monoclinic SBrF₆B [Cm]
functional: r2SCAN+D3
formation energy per atom: -2.08 eV per atom

Ba2Ir2Pt2B [Imm2]
functional: DFT-r2SCAN
B_0: 118 GPa

α-sodium aluminum dioxide [R3̄m]
functional: r2SCAN0
calculated band gap: 8.33 eV

monoclinic Ir₂RhBa₂B₂ [C2/m]
functional: DFT-r2SCAN
B_0: 127 GPa

rhombohedral K₄Cs₂SbP [R3̄m]
functional: r2SCAN+rVV10
formation energy per atom: -0.47 eV per atom

LiMgInO3 [Imm2]
functional: DFT-HSE06
calculated band gap: 4.25 eV

rhombohedral Mn₅Na₂As₄ [R3̄m]
functional: DFT-r2SCAN
formation energy per atom: -0.46 eV per atom

monoclinic ordered SiSe₀.₅S₁.₅ [C2]
functional: r2SCANh
magnetic moment: 0.00 Bohr magnetons per atom

rhombohedral vanadium phosphorus triselenide (VPSe₃) [R3̄], metal: Li, role: cathode
functional: r2SCAN+rVV10
average voltage vs. Li down to 1.5 V: 1.94 V
lithium storage capacity with a lower cutoff voltage of 1.5 V: 504 mAh/g
volumetric change when discharged against lithium to a 1.5 V cut-off: 68 %

orthorhombic FeNaK₂O₃ [Cmme]
functional: DFT-r2SCAN
ρ: 3.02 g cm⁻³
energy relative to competing phases: -10 meV per atom
E_coh per atom: 3.95 eV per atom

monoclinic rubidium germanium trichloride (RbGeCl₃) [P2₁/m]
functional: HSEsol
calculated minimum direct band gap: 4.52 eV
ρ: 2.89 g cm⁻³
energy relative to competing phases: -30 meV per atom
measured: optical gap 3.9 eV (powder, UV-visible absorption edge)

orthorhombic IrLiGe [Pnma]
functional: DFT-r2SCAN
ρ: 9.53 g cm⁻³
E_coh per atom: 4.68 eV per atom
total density of states (TDOS) at E_F: 0.31 per eV per atom

tetragonal CuTi₂Sb₃ [P4̄m2]
functional: DFT-r2SCAN
magnetic moment: 0.08 Bohr magnetons per atom

CsAl2F7 [Cmcm], compare: mixture
functional: PBEsol against the same mixture
E(compound) − E(competing-phase mixture) in PBEsol: 7 meV per atom

ZrCo2Si2 [I4/mmm]
functional: DFT-PBE
mean atomic volume: 13.5 Å3/atom

orthorhombic RhScTe [Pnma]
functional: DFT-PBE
mean atomic volume: 19.8 Å3/atom

orthorhombic strontium tantalum oxynitride (SrTaO₂N) [Ima2]
functional: DFT-HSE06
formation energy per atom: -2.49 eV per atom

La13Sm3Mg4Cu4 [R3m]
functional: DFT-r2SCAN
mean atomic volume: 31.0 Å3/atom

orthorhombic VP₂O₇ [Fdd2]
functional: DFT-PBE
ρ: 2.75 g cm⁻³
energy relative to competing phases: 20 meV per atom
E_coh per atom: 5.60 eV per atom

tetragonal CrMgK₂F₆ [P4/mmm]
functional: DFT-HSE06
maximum local magnetic moment: 3.15 μB
saturation magnetisation μ_0M_s: 0.00 T
ferromagnetic stabilization energy relative to the lowest competing magnetic order: -16 meV per magnetic atom

Bi4Pt3Se3 [P31m]
functional: r2SCAN+rVV10
formation energy per atom: -0.17 eV per atom

trigonal Mo₂CrRbO₈ [P3̄]
functional: r2SCAN+rVV10
ρ: 4.01 g cm⁻³
energy relative to competing phases: -4 meV per atom
E_coh per atom: 5.55 eV per atom

Ca3InAs3 [Pnma]
functional: DFT-HSE06
calculated band gap: 1.37 eV

spinel CrMn₂O₄ [Fd3̄m], double counting: following, kelvin: 600
functional: PBEsol+DMFT at 600 K
proportion of states on the magnetic ions at that gap's poorer edge: 67 %

hexagonal HgKSb [P6₃/mmc]
functional: HSEsol
magnetic moment: 0.00 Bohr magnetons per atom

Cs2CuAlP2 [P42/m]
functional: DFT-HSE06
calculated band gap: 2.09 eV

triclinic sodium cobalt diphosphate (Na₂CoP₂O₇) [P1̄], element: Na
functional: DFT-r2SCAN
average Na binding energy: 3.99 eV per atom
average voltage for full Na extraction: 3.99 V
Na-induced volumetric strain with respect to the empty framework: 17.5 %
energy of the fully Na-extracted structure relative to competing phases: 52 meV per atom
gravimetric energy density as a cathode for Na-ion batteries: 767 Wh/kg

cubic Co₂MnSc [Fm3̄m]
functional: DFT-r2SCAN
formation energy per atom: -0.19 eV per atom

hexagonal Zr₂InScS₆ [P6₃/mcm]
functional: r2SCAN+rVV10
magnetic moment: 0.00 Bohr magnetons per atom

trigonal Al₁₄Ni₆Ce₃Ge₆ [P3̄m1]
functional: DFT-r2SCAN
mean atomic volume: 17.7 Å3/atom

rhombohedral Co₃Tl₂O₈ [R3̄m]
functional: DFT-r2SCAN
formation energy per atom: -1.06 eV per atom

NaNpO4 [C2/m]
functional: DFT-r2SCAN
ρ: 6.23 g cm⁻³
energy relative to competing phases: 63 meV per atom
E_coh per atom: 5.34 eV per atom